First-principles data

[MACE-MPA-0 (machine-learned potential)] ZrVN2 (P4/mmm) (remark: not the ground state): mean atomic volume = 10.8 Å³/atom
[rev-vdW-DF2] ordered As2Se0.5S0.5 (P-3m1): mean atomic volume = 21.6 Å³/atom
[PBEsol] Zn3InAlO6 (R3m), -1% biaxial strain in the (0001) plane: mean atomic volume = 11.3 Å³/atom
[PBEsol] Ru2P3 (P63/mmc): mean atomic volume = 14.8 Å³/atom
[PET-OMat-S (machine-learned potential)] RbCuTiN2 (P-4m2): mean atomic volume = 17.0 Å³/atom
[PBE] Ta2MoC3 (I4/mmm): mean atomic volume = 11.0 Å³/atom
[PET-MAD-S 1.6+D3(BJ) (machine-learned potential)] In6TeSe2S3 (Cm): mean atomic volume = 28.8 Å³/atom
[PET-OMat-S (machine-learned potential)] FeCo4Ni3 (P-4m2): mean atomic volume = 10.9 Å³/atom
[LDA] BiTeCl (P6_3mc), -1% biaxial strain in the (0001) plane: mean atomic volume = 30.3 Å³/atom
[PBE] ordered Si0.5Sn0.5 (P3m1): mean atomic volume = 27.9 Å³/atom
[rSCAN] LaRe2SiC (Cmcm): mean atomic volume = 16.4 Å³/atom
[LAK] CoFe (Pm-3m): mean atomic volume = 12.1 Å³/atom [experiment: volume 11.66 Å³/atom (diffraction)]
[SevenNet-0 (machine-learned potential)] Ir2PtNiSi4 (Pm), +3% uniaxial strain along [001]: mean atomic volume = 14.3 Å³/atom
[PBEsol] HfTa2C3 (C2/m): mean atomic volume = 11.3 Å³/atom
[PET-OMat-S (machine-learned potential)] rock-salt ScAs (Fm-3m): mean atomic volume = 20.7 Å³/atom [experiment: volume 20.39 Å³/atom (diffraction)]
[PBE] Ni3Hg2Ga (P4/mmm), +0.75% uniaxial strain along [110]: mean atomic volume = 14.7 Å³/atom